Computed values

[r2SCAN+rVV10] Bi2Se3 in Pnnm: volume = 29 Å³/atom [lab value: Bi2Se3 (R-3m): volume = 28.38 Å³/atom (diffraction)]
[r2SCAN+rVV10] Ga2GeSb in Cm: volume = 25 Å³/atom
[r2SCAN+rVV10] BiSbS in P-3m1: volume = 29 Å³/atom
[r2SCAN] hafnium aluminum carbide (HfAlC) in Pmma: volume = 14 Å³/atom
[r2SCAN+rVV10] Bi2SiTe5 in P2/m: volume = 35 Å³/atom
[r2SCAN] Y2Pt3Si in P21/c: volume = 19 Å³/atom
[r2SCAN+rVV10] Fe5AgSe2 in P4mm: volume = 17 Å³/atom
[r2SCANh] titanium oxide (TiO2) in I-42d: volume = 16 Å³/atom [lab value: TiO2 (P42/mnm): volume = 10.41 Å³/atom (diffraction)]
[r2SCAN] ThCoC in P42/mmc: volume = 17 Å³/atom
[r2SCAN] Mg3Cd2O5 in P21/m, no spin: volume = 11 Å³/atom
[r2SCAN+rVV10] zinc gold gallium selenide (ZnAu3GaSe4) in P2: volume = 24 Å³/atom
[r2SCAN] Er-Fe-Co compound Er2Fe15Co2 in R-3m: volume = 13 Å³/atom